Simulation summary

According to DFT-PBEsol, Sn8AuPd (C222, No. 21) (-1.5% (001) biaxial strain) (remark: doubtful) has a DOS within ~0.2 eV of E_F of 0.436 states/eV per atom and an energy difference ΔE with respect to the unstrained lattice of 3.860 meV atom⁻¹.
At the vdW-DF2 level, SiC (P3m1) (remark: doubtful: it relaxed to a cell whose proportions differ from the given one's by over 8%) shows a DOS within ~0.2 eV of E_F of 0.166 states/eV per atom.
At the DFT-PBEsol level, Sn2Ag3In2 (C2/m, No. 12) shows a DOS within ~0.2 eV of E_F of 0.347 states/eV per atom.
At the DFT (LDA) level, SnGe6Pb (P3m1) (+2.25% biaxial strain in the (0001) plane, other dimensions held) shows a DOS within ~0.2 eV of E_F of 0.117 states/eV per atom and a mean in-plane stress σ_∥ (positive = tensile) of 2.869 GPa.
In the lab, FeNi3 (Pm-3m) shows a C11 of 246 GPa (298 K) and a C12 of 153.8 GPa (rectangular parallelepiped resonance). According to DFT-PBEsol, L12 FeNi3 (Pm-3m, No. 221) has a DOS within ~0.2 eV of E_F of 0.757 states/eV per atom, a spin polarisation near the Fermi level of -58.88 %, a Voigt–Reuss–Hill shear modulus of 107.2 GPa, an E_Hill of 277.2 GPa, an elastic tensor component C11 of 314.0 GPa and an elastic tensor component C12 of 178.0 GPa.
At the DFT (LDA) level, Cu3Ti-type SnCu3 (at 3 GPa) (remark: doubtful: the k-mesh, or the interpolation on it, may be too coarse) shows a DOS within ~0.2 eV of E_F of 0.278 states/eV per atom.
According to PW91, TaHf (P4/mmm, No. 123) has a DOS within ~0.2 eV of E_F of 1.385 states/eV per atom.
At the DFT-PBE level, PtGeAs (F-43m) shows a DOS within ~0.2 eV of E_F of 0.482 states/eV per atom, a Fermi velocity averaged over the Fermi surface of 7.601 10⁵ m/s, a Voigt–Reuss–Hill shear modulus of 25.00 GPa, an E_Hill of 70.12 GPa, an elastic tensor component C11 of 163.0 GPa and an elastic tensor component C12 of 97.87 GPa.
According to DFT (LDA), B2 MnNi has a DOS within ~0.2 eV of E_F of 0.727 states/eV per atom, a Fermi velocity averaged over the Fermi surface of 3.727 10⁵ m/s, a spin polarisation near the Fermi level of -64.88 % and a largest atomic spin magnetic moment of 3.574 μB.
According to DFT-PBEsol, VAuOSe (Pmm2, No. 25) has a DOS within ~0.2 eV of E_F of 0.598 states/eV per atom, a Fermi velocity averaged over the Fermi surface of 3.148 10⁵ m/s, a spin polarisation near the Fermi level of 30.16 % and a largest atomic spin magnetic moment of 0.715 μB.
According to LDA (VWN), BiPd (P6_3/mmc, No. 194) has a DOS within ~0.2 eV of E_F of 0.504 states/eV per atom.
At the PW91 level, TiAu4S4 (I-42m, No. 121) shows a DOS within ~0.2 eV of E_F of 0.045 states/eV per atom.
At the WC level, TaCr3CN3 (P3m1, No. 156) (+1.6% strain along [0001], no Poisson relaxation) shows a DOS within ~0.2 eV of E_F of 0.424 states/eV per atom.
According to DFT-r2SCAN, SnMnSe3 (R3, No. 146) has a DOS within ~0.2 eV of E_F of 0.424 states/eV per atom, a spin polarisation near the Fermi level of 38.81 % and a largest atomic spin magnetic moment of 4.243 μB.
As measured, Au (Fm-3m) has a shear modulus of 27.5 GPa, a Young's modulus of 78 GPa (fcc), a C11 of 186 GPa (fcc, single crystal, 298 K) and a C12 of 157 GPa (single crystal, 298 K, adiabatic). At the DFT-PBEsol level, Au (gold) (Fm-3m, No. 225) shows a DOS within ~0.2 eV of E_F of 0.284 states/eV per atom, a Fermi velocity averaged over the Fermi surface of 13.36 10⁵ m/s, a Voigt–Reuss–Hill shear modulus of 24.07 GPa, an E_Hill of 69.07 GPa, an elastic tensor component C11 of 194.7 GPa and an elastic tensor component C12 of 168.0 GPa.
At the DFT-PBEsol level, ZnPbTe2 (R-3m, No. 166) shows a DOS within ~0.2 eV of E_F of 0.203 states/eV per atom and a Fermi velocity averaged over the Fermi surface of 6.042 10⁵ m/s.